Calculated properties

SevenNet-l3i5 (machine-learned potential) predicts that Co₂Ni₃Si₁₀ (Immm) (remark: without LO-TO splitting) has a highest phonon wavenumber at q = 0 (without LO–TO splitting) of 418 cm⁻¹.

TPSS gives FeCo₂Pt₂ (I4/mmm) a near-Fermi-level density of states (DOS, window half-width ≈ 0.2 eV) of 0.830 states/eV per atom, a spin polarization ratio near the Fermi energy of -53.80 % and a maximum local spin moment of 2.759 Bohr magnetons.

DFT-PBE predicts that Cs₂RbInF₆ (Fm-3m) has a crystal density of 4.306 g/cm3, a mean nearest-neighbour distance of 2.434 angstrom, a lattice parameter along the a axis of 9.637 angstrom and a mean In-site bond distance (CN = 6) of 2.114 angstrom.

DFT-PBEsol predicts that cubic Laves phase GdRh₂ has a V/N of 17.3 A^3/atom.

PET-MAD-S 1.6 (machine-learned potential) predicts that HgSTe₄ (Pmmn) (pressure: 1.5 GPa) has a V/N of 28.4 A^3/atom.

DFT-PBEsol gives CuZn (R-3m) a near-Fermi-level density of states (DOS, window half-width ≈ 0.2 eV) of 0.271 states/eV per atom and an average vF of 11.60 10⁵ m/s.

PET-OMat-S (machine-learned potential) predicts that GeSb (Fm-3m) (on the lattice of SnSb) has a vL (polycrystal) of 2.790 km/s, a S-wave velocity of the polycrystalline material of 1.597 km/s and a θD from the mean sound velocity of 170.9 K.

DFT-r2SCAN gives Li₃V₂CrO₆ (C2/m) a maximum local spin moment of 2.810 Bohr magnetons.

DFT-PBE gives a two-dimensional structure of Bi₂Se₃ a calculated band-gap energy of 0.88 eV.

rev-vdW-DF2 predicts that In₂B₂N₃P (Pmm2) (pressure: 2 GPa) has a lattice parameter along the a axis of 3.126 angstrom, a unit-cell edge length b of 6.014 angstrom, a cell length c of 5.828 angstrom, a crystal density of 4.914 g/cm3, a mean nearest-neighbour distance of 1.661 angstrom and an average distance from the In site to its first coordination shell of 2.087 angstrom.

DFT-PBE gives B₂S₂Te (I4₁md) (uniaxial strain ∥ [110]: -2.4%) a lattice parameter along the a axis of 6.203 angstrom, a cell length c of 8.766 angstrom, a crystal density of 4.203 g/cm3, a mean nearest-neighbour distance of 2.006 angstrom, a minimum distance from Te to its nearest neighbors of 2.255 angstrom and a distance from tellurium to the furthest atom in its first coordination sphere of 2.255 angstrom.

PBE+D3(BJ) predicts that LiPSe₂ (C2/m) has a ΔEf of -0.52 eV per atom.

PBE+D3(BJ) predicts that SiMoN₂F₄ (Amm2) (constrained to the GeMoN₂F₄ lattice) has a mean nearest-neighbour distance of 1.715 angstrom and a mean Si-site bond distance (CN = 4) of 1.664 angstrom.

DFT-PBEsol gives MnFeCo₂Ni₄ (Pmm2) (uniaxial strain ∥ [001]: +3.6%) a V/N of 10.8 A^3/atom.

DFT (LDA) gives MnNiB₂P₂ (Pm) a near-Fermi-level density of states (DOS, window half-width ≈ 0.2 eV) of 0.520 states/eV per atom, a spin polarization ratio near the Fermi energy of -3.61 % and a maximum local spin moment of 1.404 Bohr magnetons.

DFT-r2SCAN predicts that Li₂ZnOSe (P4/mmm) (uniaxial strain ∥ [100]: +2.4%) has a calculated band-gap energy of 0.70 eV.

PET-OMat-S (machine-learned potential) predicts that BiNbSe₄ (Cm) has a lowest ω_opt(Γ) (< 0 if imaginary) of 41.19 cm⁻¹.

PET-OMat-S (machine-learned potential) predicts that In3PSb2 (P3m1) has a V/N of 33.1 A^3/atom.

In the lab, unstrained Ag (Fm-3m) shows a volume of 17.06 Å³/atom (diffraction). EAM (force field) predicts that Ag (Fm-3m) (+1% uniaxial strain along [001]) has a V/N of 17.1 A^3/atom.

CHGNet 0.3.0 (machine-learned potential) gives SrCaC₂O₆ (Pmc2₁) ((001) in-plane biaxial strain of +1.5%) a strain energy Es of 1.429 meV per atom and an average in-plane stress (σxx + σyy)/2 (tensile > 0) of 1.156 GPa.

MACE-MPA-0 (machine-learned potential) gives Co₃NiFe₄ (Im-3m) a vL (polycrystal) of 6.228 km/s, a S-wave velocity of the polycrystalline material of 3.285 km/s and a θD from the mean sound velocity of 482.1 K.

DFT-PBE predicts that CdZnTe₂ (P3m1) (uniaxial strain ∥ [11-20]: -3%) has a lattice parameter along the a axis of 4.517 angstrom, a cell length c of 7.496 angstrom, a crystal density of 5.548 g/cm3, a mean nearest-neighbour distance of 2.718 angstrom, a minimum distance from Te to its nearest neighbors of 2.677 angstrom and a distance from tellurium to the furthest atom in its first coordination sphere of 2.851 angstrom.

DFT (LDA) predicts that Cd₃S₂Se (P3m1) ((0001) in-plane biaxial strain of -0.75%) has a calculated band-gap energy of 0.39 eV.

DFT (LDA) gives SnSi3C4 (P-43m) (-0.5% uniaxial strain along [111]) a strain energy Es of 0.416 meV per atom and a uniaxial stress (tension positive) of -2.377 GPa.